formula & symmetry & case & theory & remark & E_vac − E_VBM [eV] & experimental value \\
\hline
baddeleyite titanium dioxide (001) & - & 7.4 Å slab & DFT (PBEsol) & - & 7.73 & TiO2 (P42/mnm): ionisation energy 7.36 eV (single crystal, (001) face, photoelectron spectroscopy) \\
ordered Sn0.5Ge0.25Si0.25 (11-20) & R3m, #160 & hydrogen-terminated film, 6.4 Å thick & DFT (PBE) & - & 4.64 & - \\
WSeTe & P-3m1, #164 & 2D form, thickness 1 layer & DFT (PBE) & doubtful & 4.57 & - \\
ordered Hf0.5Ti0.5O2 (100) & Pmn2_1, #31 & 3.9 Å slab & DFT (PBEsol) & - & 7.62 & - \\